DFT results

r2SCAN+rVV10 run on tetragonal Cu₄MnP₂ (P4₂/mnm, no. 136) finished: magnetic moment = 0.0 Bohr magnetons per atom
r2SCAN with independent particles and G0W0's gap, where absorption reaches 1 per μm run on orthorhombic Na₂RbBO₃ (Pmmn, no. 59), gap: G0W0, wavelength: 589, thickness: 500 (remark: by direct transitions alone, 0.99 eV above the indirect gap) finished: photon energy at α = 1 × 10⁴ cm⁻¹ = 7.46 eV
r2SCAN meta-GGA run on tetragonal IrLi₄O₅ (I4/m, no. 87) finished: maximum atomic magnetic moment μ_max = 1.01 μB, magnetic polarization J = 0.00 T, FM stabilisation energy against the most favourable competing order = -122 meV per magnetic atom
r2SCAN+rVV10 run on SeO2 (P1) finished: magnetic moment = 0.0 Bohr magnetons per atom
r2SCAN meta-GGA run on BeSeO4 (I-4) finished: magnetic moment = 0.0 Bohr magnetons per atom
r2SCAN meta-GGA run on monoclinic CuP₂O₆ (copper(II) metaphosphate) (C2/c, no. 15) (remark: the magnetic order is undecided) finished: maximum atomic magnetic moment μ_max = 0.75 μB, magnetic polarization J = 0.00 T, FM stabilisation energy against the most favourable competing order = 0.0 meV per magnetic atom
r2SCAN+rVV10 run on Na2RuNbO6 (C2/m) finished: theoretical E_g = 0.0 eV
r2SCAN+U run on orthorhombic Mn₂NiCaO₆ (Cmmm, no. 65) (remark: the magnetic order is undecided) finished: magnetic moment = 0.6 Bohr magnetons per atom
r2SCAN+U run on monoclinic FeMgO₂ (C2/m, no. 12) finished: ρ_calc = 4.73 g/cm3, formation energy ΔE_cp relative to the most competing phases = 18 meV atom⁻¹
r2SCAN+rVV10 run on orthorhombic SnIBr (tin(II) bromide iodide) (Pnma, no. 62) finished: mean atomic volume = 34 A^3/atom
r2SCAN+rVV10 run on rhombohedral AsIO₆ (R-3, no. 148) finished: ρ_calc = 6.03 g/cm3, formation energy ΔE_cp relative to the most competing phases = 111 meV atom⁻¹, atomization energy per atom = 3.28 eV atom⁻¹
DFT (PBE) run on ScNi2Ga (Pnma) finished: mean atomic volume = 15 A^3/atom [observed: ScNi2Ga (Fm-3m): volume = 13.67 Å³/atom (diffraction)]
r2SCAN meta-GGA run on tetragonal Ga₄Au₄Ba (P4/mbm, no. 127), spin polarization neglected finished: mean atomic volume = 22 A^3/atom
r2SCAN meta-GGA run on monoclinic OsNaSiO₅ (C2/c, no. 15) finished: mean atomic volume = 12 A^3/atom
r2SCAN meta-GGA run on trigonal Y₂C₆Te₃ (P-3m1, no. 164) finished: mean atomic volume = 22 A^3/atom
r2SCAN meta-GGA run on tetragonal Ga₂Pt₇Ir₂Mn₈ (I4mm, no. 107) finished: magnetic moment = 0.0 Bohr magnetons per atom